First-principles data

In3Al3P5Sb [P3m1], under biaxial strain of +1.5% in the (10-10) plane by r²SCAN -> unit cell dimension c 20.54 Å, calculated density 3.920 g/cm3, average nearest-neighbor distance 2.480 Å, minimum distance from Al to its nearest neighbors 2.378 Å, longest Al bond length in the first coordination shell 2.680 Å, out-of-plane strain normal to (10-10) -1.067 %
Sc2GaAlN4 [I-4], uniaxially strained by +3% along [110] by r²SCAN -> unit cell dimension c 8.901 Å, calculated density 3.986 g/cm3, average nearest-neighbor distance 1.964 Å, minimum distance from Ga to its nearest neighbors 1.975 Å, longest Ga bond length in the first coordination shell 1.980 Å, average transverse strain -1.246 %
Rb2SnH5F [I4mm], +0.75% uniaxial strain along [100] by HSE06 -> unit cell dimension c 9.174 Å, calculated density 3.205 g/cm3, average nearest-neighbor distance 2.126 Å, minimum distance from F to its nearest neighbors 2.177 Å, longest F bond length in the first coordination shell 2.177 Å, average transverse strain -0.230 %
LiLuCl4 [I41/a], +1.2% biaxial strain in the (100) plane by r²SCAN -> unit cell dimension c 13.10 Å, calculated density 4.080 g/cm3, average nearest-neighbor distance 2.419 Å, minimum distance from Li to its nearest neighbors 2.370 Å, longest Li bond length in the first coordination shell 2.372 Å, out-of-plane strain normal to (100) -1.401 %
Ti5Al2C3 MAX phase, uniaxially strained by +1% along [11-20] by r²SCAN -> unit cell dimension c 48.43 Å, calculated density 4.133 g/cm3, average nearest-neighbor distance 2.254 Å, minimum distance from C to its nearest neighbors 2.067 Å, longest C bond length in the first coordination shell 2.201 Å, average transverse strain -0.179 %; vs lab value: unstrained Ti5Al2C3 (R-3m): a = 3.064, c = 48.23 Å (powder, X-ray diffraction)
chalcopyrite zinc germanium arsenide, uniaxially strained by +1.6% along [100] by HSE06 -> unit cell dimension c 11.15 Å, calculated density 5.228 g/cm3, average nearest-neighbor distance 2.450 Å, minimum distance from As to its nearest neighbors 2.441 Å, longest As bond length in the first coordination shell 2.474 Å, average transverse strain -0.482 %; vs lab value: unstrained ZnGeAs2 (chalcopyrite, I-42d): a = 5.67, c = 11.14 Å, density 5.32 g/cm³
FeCo2Ga4 [I4/mmm], under biaxial strain of -1.2% in the (001) plane by PBEsol (remark: doubtful) -> unit cell dimension c 5.782 Å
Cs3Ag2I [P4/mmm], -1.5% uniaxial strain along [100] by HSE06 -> unit cell dimension c 13.90 Å, calculated density 4.231 g/cm3, average nearest-neighbor distance 3.960 Å, minimum distance from Ag to its nearest neighbors 3.947 Å, longest Ag bond length in the first coordination shell 4.688 Å, average transverse strain 0.259 %